Computed values

We ran vdW-DF-C09 on D022 TaAl3 in I4/mmm (+2% uniaxial strain along [001], other dimensions held) and found that its D(E) averaged from about 0.2 eV below to about 0.2 eV above E$_F$ is 0.165 states/eV per atom, its average v$_F$ is 3.484 10⁵ m/s, its energy difference ΔE with respect to the unstrained lattice is 5.443 meV/atom and its uniaxial stress (+ tensile, − compressive) is 5.335 GPa. We ran DFT-LDA on a sheet of ZrTe2 (+3% biaxial strain in its plane) (remark: doubtful) and found that its D(E) averaged from about 0.2 eV below to about 0.2 eV above E$_F$ is 0.289 states/eV per atom. When rhombohedral CdCrSe$_2$ in No. 160 (-2% axial strain in the [11-20] direction) is calculated with DFT (PBE), the D(E) averaged from about 0.2 eV below to about 0.2 eV above E$_F$ is 0.490 states/eV per atom, the average v$_F$ is 3.094 10⁵ m/s, the spin polarization near the Fermi level is 100 % and the largest local spin magnetic moment μ$_{spin}$ is 3.960 μB. When orthorhombic Ti$_2$TaVSi$_4$ in No. 47 (+1.5% axial strain in the [010] direction) is calculated with WC, the D(E) averaged from about 0.2 eV below to about 0.2 eV above E$_F$ is 0.530 states/eV per atom. We ran DFT (PBEsol) on hexagonal TiSb (titanium monoantimonide) in No. 194 and found that its D(E) averaged from about 0.2 eV below to about 0.2 eV above E$_F$ is 0.675 states/eV per atom. When unstrained FeB (Pnma) is measured, the ordered moment is 1.1 μB (for Fe, 4 K, magnetisation). When beta-iron monoboride (+1.6% biaxial strain parallel to (001)) is calculated with DFT-LDA, the D(E) averaged from about 0.2 eV below to about 0.2 eV above E$_F$ is 0.846 states/eV per atom, the spin polarization near the Fermi level is -76.44 % and the largest local spin magnetic moment μ$_{spin}$ is 1.140 μB. We ran revPBE on a sheet of FeCoSeTe (remark: doubtful) and found that its D(E) averaged from about 0.2 eV below to about 0.2 eV above E$_F$ is 0.492 states/eV per atom. We ran DFT (PBE) on orthorhombic MnPtTe$_2$ in No. 44 (+1.2% biaxial strain parallel to (001)) and found that its D(E) averaged from about 0.2 eV below to about 0.2 eV above E$_F$ is 0.564 states/eV per atom, its spin polarization near the Fermi level is -8.74 % and its largest local spin magnetic moment μ$_{spin}$ is 3.823 μB. When tetragonal Ti$_2$ZrCN$_2$ in No. 139 (-1.5% biaxial strain parallel to (110)) is calculated with DFT (PBEsol), the D(E) averaged from about 0.2 eV below to about 0.2 eV above E$_F$ is 0.367 states/eV per atom, the energy difference ΔE with respect to the unstrained lattice is 10.24 meV/atom and the ⟨σ$_∥$⟩ (tension positive) is -10.61 GPa. We ran DFT (PBE) on monoclinic CoNiSi$_2$ in No. 4 (-2.4% axial strain in the [100] direction) and found that its D(E) averaged from about 0.2 eV below to about 0.2 eV above E$_F$ is 0.395 states/eV per atom. When monoclinic Pt$_3$PdGe$_2$Si$_2$ in No. 6 (+1.6% axial strain in the [001] direction) is calculated with MS2, the D(E) averaged from about 0.2 eV below to about 0.2 eV above E$_F$ is 0.256 states/eV per atom. We ran DFT (PBEsol) on a 2D slab of NaGaSSe and found that its D(E) averaged from about 0.2 eV below to about 0.2 eV above E$_F$ is 1.432 states/eV per atom. When tetragonal AgF$_2$ (silver difluoride) in No. 136 is calculated with revPBE, the D(E) averaged from about 0.2 eV below to about 0.2 eV above E$_F$ is 0.601 states/eV per atom. When orthorhombic VNbO$_4$ in No. 65 is calculated with DFT (PBEsol), the D(E) averaged from about 0.2 eV below to about 0.2 eV above E$_F$ is 0.566 states/eV per atom, the spin polarization near the Fermi level is 82.07 %, the largest local spin magnetic moment μ$_{spin}$ is 1.183 μB and the total-energy difference E − E_P21/c is 15.29 meV/atom. When tetragonal ordered Ru$_3$Ge$_{0.5}$Si$_{0.5}$ in No. 123 is calculated with DFT (PBE), the D(E) averaged from about 0.2 eV below to about 0.2 eV above E$_F$ is 1.681 states/eV per atom, the spin polarization near the Fermi level is -6.81 % and the largest local spin magnetic moment μ$_{spin}$ is 0.279 μB. When TiRu in Pm-3m (on the lattice of TiCo) is calculated with WC, the D(E) averaged from about 0.2 eV below to about 0.2 eV above E$_F$ is 0.262 states/eV per atom and the average v$_F$ is 7.743 10⁵ m/s.